Calculated properties

At the PBE level, W2Ag (Fmmm) (+0.75% uniaxial strain along [100]) shows a calculated electronic band gap of 0.00 eV.

According to WC, RuRhNi₂Al₄ intermetallic (R3̄m) has a calculated electronic band gap of 0.00 eV.

At the PBE0 level, CsCl-type cesium hydride (+1.5% shear strain between [110] and [001]) shows a calculated electronic band gap of 4.17 eV. In the lab, CsH (Fm-3m) shows a band gap of 4.4 eV (at zero pressure).

According to PBEsol, silica (P4₂/mnm) (on the lattice of GeO2) has a calculated electronic band gap of 2.19 eV. Experimentally, unstrained SiO2 (amorphous, fused silica) has a band gap of 9.0 eV (298 K).

At the HSE06@PBE level, CaMgOS (Cm) (remark: doubtful: the cells may differ in a second way, such as a distortion that only some of them made, so their differences needn't come from the stated change) shows a calculated electronic band gap of 4.02 eV.

At the r2SCAN+rVV10 level, Cu2InGaS4 (I-4) shows a calculated electronic band gap of 0.76 eV.

At the HSE06@PBE level, ZrPtS4 (P3m1) shows a calculated electronic band gap of 1.21 eV.

According to PBEsol, CuPt-ordered Ga₀.₅Al₀.₅As has a calculated electronic band gap of 0.61 eV.

According to PBEsol, CdSe₃Te₃Zn₅ (P3m1) (remark: doubtful: the gap is so narrow that the bands may be crossed or inverted) has a calculated electronic band gap of 0.04 eV.

At the PBE0@PBE level, lithium gallate (R3̄m) (on the lattice of LiInO2) shows a calculated electronic band gap of 4.39 eV. In the lab, unstrained LiGaO2 (orthorhombic, Pna21) shows a band gap of 5.6 eV.

At the PBE level, C₃O₈Si (P3m1) shows a calculated electronic band gap of 2.12 eV.

At the PBE level, ordered Ta₀.₅Nb₀.₅N (Pmm2) (+1.2% biaxial strain in the (100) plane) shows a calculated electronic band gap of 0.00 eV.

At the B3PW91 level, Cd₂Hg₂S₃Se (P3m1) (-1.5% biaxial strain in the (11-20) plane, other dimensions held) shows a calculated electronic band gap of 0.89 eV.

At the HSE06 level, ScTiTaO6 (P42nm) shows a calculated electronic band gap of 3.77 eV.

According to HSE06@PBE, BGaP₂ (P3m1) has a calculated electronic band gap of 1.02 eV.

According to HSE06@PBE, CdZnS2 (R3m) has a calculated electronic band gap of 2.38 eV.

According to HSE06@PBE, Ge₂N₂O (Imm2) (-1.5% uniaxial strain along [010]) has a calculated electronic band gap of 3.91 eV.

At the PBE level, CdZn4S5 (I-4m2) shows a calculated electronic band gap of 1.69 eV. In experiments on CdZn4S5 (alloy, F-43m), the band gap is 3.25 eV (film, 190 nm, optical absorption).

At the HSE06@PBE level, GeSiO4 (Cmmm) shows a calculated electronic band gap of 4.63 eV.

At the PBE level, the tantalum germanide TaGe (Cmmm) shows a calculated electronic band gap of 0.00 eV.

At the PBEsol level, CPb3 (Pm) (-1.2% uniaxial strain along [100]) shows a calculated electronic band gap of 0.00 eV.

At the AM05 level, GeSc₂Te₄ (I4̄m2) (remark: doubtful: the gap is so narrow that the bands may be crossed or inverted) shows a calculated electronic band gap of 0.09 eV.

According to r²SCAN, BeZnS2 (R3m) has a calculated electronic band gap of 3.29 eV.

At the PBE level, FeNi3S8 (R-3) shows a calculated electronic band gap of 0.00 eV.

At the AM05 level, cadmium sulfide (P6₃mc) (at 1.5 GPa) shows a calculated electronic band gap of 1.10 eV. In the lab, CdS (hexagonal (greenockite)) at ambient pressure shows a band gap of 2.42 eV (direct).

According to PBEsol, Mn2Cu3Ni3 (P4mm) (on the lattice of Mn2Pt3Ni3) has a calculated electronic band gap of 0.00 eV.

According to GW (G₀W₀@PBE), perovskite potassium magnesium fluoride (Pm3̄m) (-1.5% uniaxial strain along [110]) has a calculated electronic band gap of 11.42 eV.

According to LDA, As₂K₂S₆Sn (P3̄) (on the lattice of Tl2As2SnS6) has a calculated electronic band gap of 1.14 eV. In the lab, As2K2S6Sn (P-3) shows an optical gap of 1.89 eV (at an unstated temperature, by diffuse reflectance, on a powder).

According to PBE, ordered Ge₀.₂₅Si₀.₇₅ (P2/m) (-1% uniaxial strain along [100]) has a calculated electronic band gap of 0.21 eV.

At the HSE06 level, cubic perovskite cesium tin fluoride shows a calculated electronic band gap of 2.21 eV.

At the HSE06 level, scandium phosphate (P3₁21) (at 15 GPa) shows a calculated electronic band gap of 5.40 eV. As measured, ScPO4 (I41/amd) at ambient pressure has an optical gap of 7.0 eV (single crystal, excitonic).

According to PBE, WMo7N8 (P-6m2) has a calculated electronic band gap of 0.00 eV.